DFT results

Ta4GeSn3 in #8 by DFT-HSE06 (remark: without LO-TO splitting) → highest Γ-point phonon frequency 230 1/cm
CuLi5O4 in #12, -1.5% (100) biaxial strain by MACE-MPA-0 (machine-learned potential) (remark: without LO-TO splitting) → highest Γ-point phonon frequency 595 1/cm
Co3Ge in #221 by DFT-HSE06 (remark: without LO-TO splitting) → highest Γ-point phonon frequency 277 1/cm
Ta2NbRu in P4/mmm, -2.25% biaxial strain in the (100) plane, other dimensions held by DFT-r2SCAN (remark: without LO-TO splitting) → highest Γ-point phonon frequency 276 1/cm
Ac2SeSBr2 in P-4m2 by DFT-r2SCAN (remark: without LO-TO splitting) → highest Γ-point phonon frequency 210 1/cm
Cs5AuCl4 in I4/mmm, on the lattice of Cs5AuBr4 by DFT-PBEsol (remark: without LO-TO splitting) → highest Γ-point phonon frequency 120 1/cm
MgSO4 in #141 by DFT-PBEsol (remark: without LO-TO splitting) → highest Γ-point phonon frequency 1130 1/cm; vs lab value: MgSO4 (Pnma): highest zone-centre phonon 1256 cm⁻¹ (powder, Raman spectroscopy)
AlPt5 in #189 by DFT-PBEsol (remark: without LO-TO splitting) → highest Γ-point phonon frequency 220 1/cm
PdBaAsO6 in #149 by DFT-HSE06 (remark: without LO-TO splitting) → highest Γ-point phonon frequency 705 1/cm
TiZrHfBa3O9 in #156, +1% (0001) biaxial strain by DFT-PBEsol (remark: without LO-TO splitting) → highest Γ-point phonon frequency 771 1/cm
Cu2NiSr in #160 by DFT-PBEsol (remark: without LO-TO splitting) → highest Γ-point phonon frequency 262 1/cm
ZnAuSr2 in #160 by PET-OMat-S (machine-learned potential) (remark: without LO-TO splitting) → highest Γ-point phonon frequency 153 1/cm
Rh2Ni4In2BC in I4/mmm by DFT-PBEsol (remark: without LO-TO splitting) → highest Γ-point phonon frequency 762 1/cm
MgO2 in Cmcm by DFT-PBEsol (remark: without LO-TO splitting) → highest Γ-point phonon frequency 897 1/cm
NbS2IBr in P-1 by rVV10 (remark: without LO-TO splitting) → highest Γ-point phonon frequency 549 1/cm
GaFe3 in #71, uniaxial strain ε = +1% along [010] by DFT-HSE06 (remark: without LO-TO splitting) → highest Γ-point phonon frequency 268 1/cm
Cs2GeCl5Br in #107 by vdW-DF2 (remark: without LO-TO splitting) → highest Γ-point phonon frequency 249 1/cm
LiO in #136 by BLYP (remark: without LO-TO splitting) → highest Γ-point phonon frequency 811 1/cm; vs lab value: LiO (P63/mmc): highest zone-centre phonon 790 cm⁻¹ (powder, Raman)
Ag3PO4 in #121 by DFT-HSE06 (remark: without LO-TO splitting) → highest Γ-point phonon frequency 984 1/cm
Be2HgZnSe4 in Cm, +3.6% shear strain between [100] and [010] by DFT-PBEsol (remark: without LO-TO splitting) → highest Γ-point phonon frequency 510 1/cm
Pb3O4 in #55, +0.75% (100) biaxial strain by DFT-r2SCAN (remark: without LO-TO splitting) → highest Γ-point phonon frequency 511 1/cm; vs lab value: unstrained Pb3O4 (minium, P42/mbc): highest zone-centre phonon 548 cm⁻¹ (powder, 295 K, micro-Raman)
Al3PTe2 in #139 by DFT-HSE06 (remark: doubtful: it relaxed to a cell whose proportions differ from the given one's by over 8%; without LO-TO splitting) → highest Γ-point phonon frequency 415 1/cm
Pt5Mn in #65 by DFT-PBEsol (remark: without LO-TO splitting) → highest Γ-point phonon frequency 219 1/cm
Al2Cu3Ge in R-3m by PET-OMat-S (machine-learned potential) (remark: without LO-TO splitting) → highest Γ-point phonon frequency 331 1/cm